Computed values

- LaBiS3 (space group P3m1), (11-20) slab, slab thickness = 4.6 Å: LAK IP 5.76 eV
- C54 TiSi2 (space group Fddd), (0 1 0) slab, slab thickness = 6.2 Å: DFT (PBE) computed Eg 0.00 eV; vs measured: bulk TiSi2 (face-centred orthorhombic, Fddd): band gap 0 eV (a metal, no gap)
- Ti3VO8 (space group C2/m), neutral vacant oxygen site (site 1 of 3), 36-atom supercell, elemental reference states: DFT (PBE) (remark: doubtful: it includes the strain energy of another functional's geometry) energy of formation 4.25 eV
- In2Ga2As3Sb (space group R3m), substitutional iron impurity at the gallium site (site 2 of 2), sublattice concentration 1/8: DFT (PBEsol) (remark: doubtful) unit-cell edge length c 41.90 Å
- TiVSe2Te2 (space group Pm), two-dimensional crystal, thickness 1 layer: DFT-LDA average DOS within approximately ±0.2 eV of the Fermi level 0.662 states/eV per atom, spin polarization ratio near the Fermi energy 34.23 %, largest atomic spin magnetic moment 0.956 μB
- SiGe5C6 (space group P31m), substitutional boron impurity at the carbon site (site 2 of 3), sublattice concentration 1/18: GFN1-xTB (tight binding) computed maximum bandgap in the neighbourhood of the Fermi energy 3.180 eV, computed electronic gap between occupied and empty levels 0.000 eV
- TiTa2Co9 (space group Cmmm): DFT (PBE) volume per atom 11.8 Å³/atom
- MgCu2-type ZrZn2, substitutional tantalum impurity at the zirconium site, sublattice concentration 1/8: LAK (remark: doubtful) average DOS within approximately ±0.4 eV of the Fermi level 0.842 states/eV per atom
- Cd2SeTe (space group R3m), (11-20) slab, slab thickness = 4.5 Å: PBE+D3 (remark: doubtful: it includes the strain energy of another functional's geometry) surface energy σ 0.33 J/m²
- Ga2AlBAs4 (space group P3m1), (11-20) slab, slab thickness = 3.8 Å: PBE+D3(BJ) (remark: doubtful: it includes the strain energy of another functional's geometry) surface energy σ 0.59 J/m²
- rhombohedral BiFeO3 (space group R3c): r2SCAN meta-GGA (remark: not the ground state; doubtful) volume per atom 12.7 Å³/atom; vs measured: volume 12.40 Å³/atom (10 K, diffraction)
- AlGaN2 (space group R-3m): WC computed maximum bandgap in the neighbourhood of the Fermi energy 2.112 eV, computed electronic gap between occupied and empty levels 2.112 eV